Calculated properties

Compound, Symmetry, System, Method, Result, lab value
GaMoGe, "P3_212, no. 153", -, DFT-r2SCAN, heat of formation -0.1 eV/atom, -
BiZr2Sc, "Cmcm, no. 63", -, DFT-r2SCAN, net magnetic moment μ 0.0 μ_B/atom, -
Sc10Ge3As3, "P-62m, no. 189", -, DFT-r2SCAN, density 4.69 g/cm³; decomposition energy ΔEd (compound minus competing phases) 3 meV/atom; cohesive energy Ec 4.85 eV/atom; density of states at the Fermi level 0.64 per eV per atom, -
Sn4Ni4Ca3, "Immm, no. 71", -, DFT-r2SCAN, mean imaginary relative permittivity ε″ due to interband transitions in the 800–2500 nm range 31.3; ⟨σ_abs⟩/V over the 700–1350 nm band for a small sphere in H₂O 6.9 μm² per μm³; ⟨σ_abs⟩/V over the 400–700 nm band for a small sphere in H₂O 21.9 μm² per μm³, -
InCdAsS, "P3m1, no. 156", -, DFT-HSE06, calculated band gap 1.0 eV, -
Sc3InN2, P63/mmc, -, DFT-r2SCAN, "ωp,mid/ωp,max (principal values) 1; flat-surface absorptance averaged over the solar spectrum 49 %; visible light transmission (VLT) at 200 nm film thickness 0.00 %; plasmonic quality factor −ε1/ε2 at 555 nm 0.21; R at 555 nm 49 %; absolute reflectance anisotropy between polarizations at 555 nm 8 points", -
In3Ca7N2, "Cmmm, no. 65", -, DFT-r2SCAN, density 3.68 g/cm³; decomposition energy ΔEd (compound minus competing phases) 19 meV/atom; cohesive energy Ec 3.40 eV/atom; density of states at the Fermi level 0.46 per eV per atom, -
V4AlGeC2, P-6m2, "gap: HSE06, wavelength: 193, period: 100, width: 30, height: 150", "r²SCAN, with independent particles", refractive index n of the film at 193 nm 2.00; Im(ñ) of the film at 193 nm 3.04, -
α-Al2BaGe2, -, -, r²SCAN+rVV10, heat of formation -0.5 eV/atom, -
GaNb4C2, "P6_3/mmc, no. 194", -, DFT-r2SCAN, net magnetic moment μ 0.0 μ_B/atom, -
cubic double perovskite AlSr2SbO6, -, -, r²SCAN+rVV10, net magnetic moment μ 0.0 μ_B/atom, -
coesite (SiO2), C2/c, -, "PBEsol, at 300 K with vibrations", vibrationally corrected PBEsol equilibrium volume at 300 K 11.66 Å³/atom, volume 11.38 Å³/atom (diffraction)
GaSiP, "R3m, no. 160", -, Boltzmann equation in r²SCAN, wave-like tunneling fraction of the lattice thermal conductivity at 300 K from the Boltzmann transport equation with r2SCAN 0.14 %; max-to-min anisotropy ratio of the phonon thermal conductivity at 300 K from r²SCAN BTE calculations 1.46; 300 K lattice thermal conductivity (LTC) in the lowest-κ direction from r2SCAN Boltzmann transport calculations 42.38 W/(m·K); r2SCAN BTE mode-averaged phonon linewidth normalized by frequency at 300 K 0.52 %; r²SCAN-calculated mean κph at 300 K 55.43 W/(m·K), -
SnAg2Ba2, "C2/c, no. 15", -, r²SCAN+rVV10, shear modulus 18 GPa; Young's modulus E 47 GPa, -
Ca2BaSb2, "P-3m1, no. 164", -, r²SCAN+rVV10, bulk modulus K 33 GPa, -
luzonite AlGa3As4, "P-43m, no. 215", -, ensemble Monte Carlo (on r²SCAN's valleys corrected by HSE06), drift velocity of electrons in an electric field of 100 kV/cm 0.85 10⁷ cm/s, -